Calculated properties

crystal; space group; system; experiment; theory; remark; result
triclinic VTi₄ZrN₆; P1, triclinic; neutral N vacancy defect (next to 5 Ti and 1 V), supercell size: 36 atoms, reference: pure elements; -; r2SCAN+D3(BJ)-ATM; doubtful: it includes the strain energy of another functional's geometry; formation energy 3.03 eV
tetragonal ordered Ga₀.₂Al₀.₈N (1 1 0); I4/m, tetragonal; 13.7 Å thick film; -; r2SCAN; -; surface energy 2.32 J/m2
In6NSb3As2; Cm; -; -; HSE06; -; density of states within about 0.4 eV of the Fermi level 0.072 states/eV per atom
M'-TaGdO₄; -; K-for-Gd substitution, substituted fraction x = 1/4; -; PBEsol; -; "net spin moment of the cell 19 μB; largest spin moment on one atom 6.783 μB"
chalcopyrite InAgS₂; I-42d, tetragonal; Ir-for-In substitution, substituted fraction x = 1/8; -; LDA; doubtful: it includes the strain energy of another functional's geometry; substitution energy 3.08 eV
Ca4PdN2; Cmcm; Sc substituting for Ca (4-fold site), 1 in 16; -; r2SCAN+D3(BJ)-ATM; -; substitution energy -0.57 eV
orthorhombic WIrO₅; Amm2, orthorhombic; -; -; MS0; -; density of states within about 0.4 eV of the Fermi level 0.249 states/eV per atom
orthorhombic InSc₂YN₄; Pmmm, orthorhombic; Ge-for-In substitution, substituted fraction x = 1/4; -; r2SCAN; -; "lattice constant a 3.265 Å; lattice constant b 4.682 Å; lattice constant c 6.477 Å; mean distance from the doped site to its 6 nearest neighbours 2.165 Å; change in volume per atom -1.958 %"
TaNi5; Cmmm; -; -; r2SCAN; -; formation energy -0.20 eV/atom
orthorhombic Sn₂Au₂CuAg (1 1 0); Cmme, orthorhombic; 8.0 Å thick film; -; PET-OMat-S (machine-learned potential); -; surface energy 0.52 J/m2
Rb2LiVO4; Cmc21; -; a = 5.879, b = 11.701, c = 7.933 Å (diffraction, on the paper's own axes); r2SCAN; -; "lattice constant a 5.858 Å; lattice constant b 11.71 Å; lattice constant c 7.868 Å"
tetragonal AgPd₉Mn₂; P4/mmm, tetragonal; neutral Mn vacancy defect, supercell of 48 atoms; -; PBEsol; -; "density of states within about 0.4 eV of the Fermi level 0.990 states/eV per atom; spin polarisation near the Fermi level 3.78 %; net spin moment of the cell 34.14 μB; largest spin moment on one atom 3.956 μB"
Mo3Zn; Pm-3n; -; -; r2SCAN; -; lattice constant a 4.929 Å
trigonal BiCdRbBr₆; P312, trigonal; -; -; r2SCAN; -; formation energy -1.30 eV/atom
Sc2S3; P-3m1; sheet, 3 layers; Sc2S3 (Fddd): optical gap 2.53 eV (at an unstated temperature, by diffuse reflectance, on a powder); PBEsol; -; calculated band gap 1.74 eV
Mg2RhCoSb2; C2/c; Sn substituting for Sb, 1 in 8; -; PBEsol+DMFT; -; "largest lasting moment of a d shell in the paramagnet 0.639 μB; largest instantaneous moment of a d shell 1.447 μB"
Sr2Au3Al; Pmm2; -; -; PBEsol; -; volume 24.6 Å³/atom
orthorhombic Ir₅Ta (0 1 0); Cmmm, orthorhombic; 5.8 Å thick film; -; PBEsol; -; density of states within about 0.2 eV of the Fermi level 0.952 states/eV per atom
monoclinic VSc₂C₂; C2/c, monoclinic; -; -; HSE06; doubtful: it includes the strain energy of another functional's geometry; formation energy -0.68 eV/atom
tetragonal CuCa₄; P-42₁c, tetragonal; -; -; PBEsol; -; bulk modulus 23 GPa
rhombohedral Cd₇S₄Se₂Te; R3m, rhombohedral; neutral S-on-Se antisite defect (site 2 of 2), supercell of 42 atoms; -; HSE06; -; "calculated widest gap near the Fermi level 0.616 eV; calculated gap between filled and empty levels 0.616 eV"
tetragonal CuAg (1 0 0); P4/nmm, tetragonal; 7.1 Å thick film; -; EAM (force field); -; surface energy 1.18 J/m2
trigonal Mn₈Nb₂TiZr; P3m1, trigonal; -; -; PBEsol; -; "longitudinal speed of sound in a polycrystal 6.303 km/s; transverse speed of sound in a polycrystal 2.736 km/s; elastic Debye temperature 393.0 K"
Co2PtNi8; C2/m; -; -; SevenNet-l3i5 (machine-learned potential); -; formation energy -0.02 eV/atom